DFT results

F3 Lu1 (No. 221) by PBEsol => volume 19.2 Å³ per atom
S3 W1 (No. 221) by PBEsol => volume 24.9 Å³ per atom
Ga2 Ge1 Mg1 N4 (No. 25), biaxially strained by -1% in the (001) plane by PBEsol => volume 11.5 Å³ per atom
bcc Sb by SevenNet-l3i5 (machine-learned potential) => volume 27.4 Å³ per atom [experiment: Sb (R-3m): volume 30.20 Å³/atom (diffraction)]
Al1 Bi1 Fe2 O6 (No. 146), biaxially strained by -3% in the (0001) plane by MACE-MPA-0 (machine-learned potential) => volume 11.2 Å³ per atom
Hf2 O8 Si1 Zr1 (No. 8) by PET-OMat-S (machine-learned potential) => volume 13.0 Å³ per atom
rock-salt TiN by SCAN => volume 9.5 Å³ per atom [experiment: volume 9.49 Å³/atom (diffraction)]
Al2 In1 N3 (No. 156) by PBEsol => volume 12.1 Å³ per atom